* RhCuAl2 [P4/mmm]: GGA-PBEsol θD from elastic constants 449.0 K
* In2GaAs3 [P3m1]: MACE-MPA-0 (machine-learned potential) bulk modulus B0 53 GPa
* HfTa2C3 [P2/m]: LAK (remark: doubtful: it includes the strain energy of another functional's geometry) formation energy from the elements -0.83 eV/atom
* La2Pd2ZnSn [Pc], +2.4% biaxial strain in the (100) plane, other dimensions held: GGA-PBEsol average DOS within approximately ±0.4 eV of the Fermi level 0.702 states/eV per atom, strain energy 12.27 meV/atom, mean in-plane stress (negative in compression) 3.351 GPa
* CrMoO6, freestanding sheet, biaxially strained in plane by +0.5%: r²SCAN reciprocal of the direction-averaged inverse hole effective mass 1.242 m0
* α-PbO: r2SCAN+rVV10 CBM effective mass 0.32 m0
* Ge6C5 [C2/m]: MACE-MPA-0 (machine-learned potential) formation energy from the elements 1.08 eV/atom
* Zr3Al3C5 [P63/mmc], [1-100] axis strained uniaxially by -0.5%: GGA-PBE unit-cell parameter a 3.345 angstrom, c 27.72 angstrom, mass density 5.113 g/cm^3, mean distance to the closest neighbouring atom 2.146 angstrom, minimum distance from C to its nearest neighbors 1.933 angstrom, maximum distance from C to its first-shell neighbors 2.381 angstrom [measured: unstrained Zr3Al3C5 (P63/mmc): a = 3.347, c = 27.642 Å (powder, X-ray diffraction), density = 5.02 g/cm³ (ceramic)]
* HfSi7C8 [P3m1]: LDA formation energy from the elements -0.18 eV/atom
* In2PAs [Pm], -0.5% (001) biaxial strain: SevenNet-l3i5 (machine-learned potential) V/N 27.8 Å3/atom
* Al4TeSeS2, freestanding sheet: r²SCAN reciprocal of the direction-averaged inverse hole effective mass 0.243 m0
* MgCu2SiSe4 [Pmn21], -3% uniaxial strain along [100]: r²SCAN unit-cell parameter a 7.711 angstrom, b-axis length 6.872 angstrom, c 6.553 angstrom, mass density 4.738 g/cm^3, mean distance to the closest neighbouring atom 2.351 angstrom, minimum distance from Mg to its nearest neighbors 2.547 angstrom [measured: MgCu2SiSe4 (Pmn21): a = 7.953, b = 6.797, c = 6.507 Å (single crystal, 293 K, single-crystal X-ray diffraction, on the paper's own axes); unstrained MgCu2SiSe4 (orthorhombic, Pmn21): density = 4.676 g/cm³ (single crystal, calculated from X-ray cell)]
* La2HfN2S2 [P-6m2]: PET-MAD-S 1.6 (machine-learned potential) formation energy from the elements -1.70 eV/atom
* Bi2Sb2S3Te3 [Cm], [010] axis strained uniaxially by -1.5%: PBE+D3(BJ) V/N 28.5 Å3/atom
* Lu5Ni19B6 [P6/mmm]: GGA-PBE formation energy from the elements -0.51 eV/atom
* Zr4Co7Ge6 [Im-3m], +1.2% (111) biaxial strain: GGA-PBE unit-cell parameter a 7.927 angstrom, mass density 8.090 g/cm^3, mean distance to the closest neighbouring atom 2.523 angstrom, minimum distance from Co to its nearest neighbors 2.431 angstrom, maximum distance from Co to its first-shell neighbors 2.532 angstrom, (111) out-of-plane strain -0.665 %
* CGeSi14 [P-4m2]: GFN1-xTB (tight binding) lowest Γ-point phonon frequency excluding acoustic modes (imaginary reported as negative) 95.19 cm-1
* HfTaTi2O8 [Pmmm]: GGA-PBEsol magnetic moment 0.05 μ_B/atom
* BaSrRu2O6 [Amm2]: r²SCAN formation energy from the elements -1.91 eV/atom
* NaCo3F7 [C2/c]: PBE+U formation energy from the elements -2.42 eV/atom
* YCl3 [P63/m], pressure: 3 GPa: rSCAN CBM effective mass 1.00 m0
* MnGeO3 [R3c]: GGA-PBE V/N 10.4 Å3/atom [measured: MnGeO3 (Pbca): volume = 12.07 Å³/atom (diffraction)]
* diamond-cubic Si [Fd-3m], at 8 GPa: TPSS Hill shear modulus 66.12 GPa, Young's modulus E in the Hill approximation 168.6 GPa, elastic modulus C11 189.6 GPa, elastic modulus C12 92.25 GPa, elastic modulus C44 81.18 GPa [measured: Si (Fd-3m) at ambient pressure: shear modulus = 68.1 GPa (Voigt average of single-crystal constants), C11 = 165.7 GPa (single crystal, 293 K, ultrasonic); Si (cubic, Fd-3m) at ambient pressure: C44 = 80 GPa (single crystal, 298 K, adiabatic); Si (diamond, Fd-3m) at ambient pressure: Young's modulus = 160 GPa, C12 = 63.9 GPa (300 K)]
* alpha-ThSi2-type LaSi2, under +2.25% shear between [110] and [001]: r2SCAN+D3(BJ) average DOS within approximately ±0.2 eV of the Fermi level 0.429 states/eV per atom